Calculated properties

At the r2SCAN meta-GGA level, RbPbBr3 (rubidium lead tribromide) [R-3c] shows a harmonic mean of the directional hole effective masses of 0.284 mₑ.
At the DFT (PBEsol) level, CuCo3Se4S4 [C2/m] (+1.5% shear strain between [010] and [100]) shows a theoretical band-gap energy of 0.00 eV.
At the r2SCAN meta-GGA level, GaRuLa3 [Fmmm] shows a V/N of 26.4 Å³/atom.
At the OFR2 level, ZrTe2 [P63mc] (+1.2% uniaxial strain along [11-20]) shows a N(E) within ~0.2 eV of EF of 0.277 states/eV per atom.
According to r2SCAN meta-GGA, MnNaSb2 [P4/nmm] has a V/N of 26.8 Å³/atom.
At the PET-OMAD-S (machine-learned potential) level, K3VTe4 [I-43m] shows a lowest ω_opt(Γ) (< 0 if imaginary) of 45.54 cm^-1.
According to PBEsol+DMFT, Fe2TlS2 [I4/mmm] has a largest paramagnetic-state d-shell local moment at long times of 0.218 μ_B, a largest instantaneous d-electron local moment of 1.817 μ_B and a quasiparticle mass enhancement of 1.352.
At the MACE-MPA-0 (machine-learned potential) level, AlGaTa2O8 [Cm] (remark: without LO-TO splitting) shows a highest Γ-point phonon frequency of 880 cm^-1.
At the DFT (PBEsol) level, GaAlMg5Ca [C2/c] shows a bulk modulus B0 of 40 GPa.
At the r2SCAN meta-GGA level, Ga2AgMgBa [F222] shows a N(E) within ~0.4 eV of EF of 0.510 states/eV per atom.
Measurements on Ba2BiTaO6 (R-3) find a band gap of 3.2 eV (film, 40 nm, optical absorption). According to evGW0@PBEsol, Ba2BiTaO6 [C2/m] (-0.75% uniaxial strain along [001]) has a theoretical band-gap energy of 3.65 eV.
At the Stillinger-Weber (force field) level, Cd2Zn2S3Te [R3m] shows a c44 of 26.23 GPa, an isotropic Poisson ratio (VRH) of 0.327, a longitudinal wave speed cL in a polycrystal of 5.067 km s⁻¹, a transverse sound velocity vt of the polycrystalline aggregate of 2.568 km s⁻¹ and a Debye temperature from elastic wave velocities of 297.0 K.